Simulation summary

Formula; Symmetry; Case; measured; Theory; Remark; Result
Hf2N2Se; P-3m1; -; -; r2SCAN meta-GGA; -; "lattice parameter a 3.602 Å; c-axis length 6.614 Å; D_calc 10.37 g/cc; mean nearest-neighbor separation 2.277 Å; shortest interatomic distance involving Hf 2.122 Å"
BeZn2STe2; P6_3mc; -1.5% isotropic strain within the (11-20) plane; -; HSE06 hybrid DFT; -; "lattice parameter a 4.019 Å; c-axis length 19.69 Å; D_calc 5.083 g/cc; mean nearest-neighbor separation 2.358 Å; d_min(Te–first shell) 2.461 Å; longest Te–X distance (X = first-shell neighbor) 2.621 Å"
Li2SiS3; Cmc2_1; external pressure of 2 GPa; "Li2SiS3 (Cmc21): a = 11.664, b = 6.735, c = 5.926 Å (300 K, powder X-ray diffraction, on the paper's own axes); Li2SiS3 (equilibrium orthorhombic, Cmc21) at ambient pressure: density 1.97 g/cm³ (calculated from lattice parameters)"; r2SCAN meta-GGA; -; "lattice parameter a 11.44 Å; length of lattice vector b 6.646 Å; c-axis length 5.900 Å; D_calc 2.045 g/cc; mean nearest-neighbor separation 2.188 Å; d_min(Li–first shell) 2.375 Å"
V4GaSnC2; P-6m2; -; -; r2SCAN meta-GGA; -; "lattice parameter a 3.004 Å; c-axis length 12.84 Å; D_calc 6.888 g/cc; mean nearest-neighbor separation 2.215 Å"
SrCa2SSe2; Immm; -3.6% biaxial strain in the (001) plane; -; r2SCAN meta-GGA; -; "lattice parameter a 4.068 Å; length of lattice vector b 5.758 Å; c-axis length 12.97 Å; D_calc 3.910 g/cc; mean nearest-neighbor separation 2.883 Å; d_min(S–first shell) 2.879 Å"
Cs2SiH6; Fm-3m; -; -; r2SCAN meta-GGA; -; "lattice parameter a 8.523 Å; D_calc 3.218 g/cc; mean nearest-neighbor separation 1.929 Å; mean bond length at the Cs site for 12-fold coordination 3.059 Å"
SrHgSi; P6_3/mmc; uniaxial [0001] strain of +1.6%; -; r2SCAN meta-GGA; doubtful: the k-mesh, or the interpolation on it, may be too coarse; "lattice parameter a 4.480 Å; d_min(Hg–first shell) 2.586 Å; longest Hg–X distance (X = first-shell neighbor) 2.586 Å; average lateral strain -0.213 %"
Ga2Al2P3As; Pmm2; -; -; r2SCAN meta-GGA; -; "lattice parameter a 3.904 Å; length of lattice vector b 3.904 Å; c-axis length 11.02 Å; D_calc 3.572 g/cc; mean nearest-neighbor separation 2.382 Å"
GaScAl2N4; Cm; -; -; r2SCAN meta-GGA; -; "lattice parameter a 9.837 Å; length of lattice vector b 2.984 Å; c-axis length 5.184 Å; D_calc 4.980 g/cc; mean nearest-neighbor separation 2.047 Å; cell angle beta (conventional cell) 100.1 °"
SrH2PbO2BrCl; Cm; uniaxial [100] strain of +3%; -; r2SCAN meta-GGA; -; "lattice parameter a 11.79 Å; length of lattice vector b 4.002 Å; c-axis length 7.275 Å; D_calc 4.840 g/cc; mean nearest-neighbor separation 1.782 Å; d_min(Sr–first shell) 2.486 Å"
HfZrTiSe6; P312; external pressure of 0.5 GPa; -; r2SCAN+D3(BJ); -; "lattice parameter a 6.391 Å; c-axis length 6.074 Å; D_calc 6.117 g/cc; mean nearest-neighbor separation 2.595 Å; d_min(Ti–first shell) 2.576 Å; longest Ti–X distance (X = first-shell neighbor) 2.576 Å"
InPS4; I-4; uniaxial [001] strain of +0.5%; "unstrained InPS4 (I-4): a = 5.6, c = 9.02 Å (structure determination); unstrained InPS4 (tetragonal, I-4): density 3.16 g/cm³"; r2SCAN meta-GGA; -; "lattice parameter a 5.728 Å; c-axis length 9.091 Å; D_calc 3.051 g/cc; mean nearest-neighbor separation 2.120 Å; d_min(In–first shell) 2.499 Å; longest In–X distance (X = first-shell neighbor) 2.499 Å"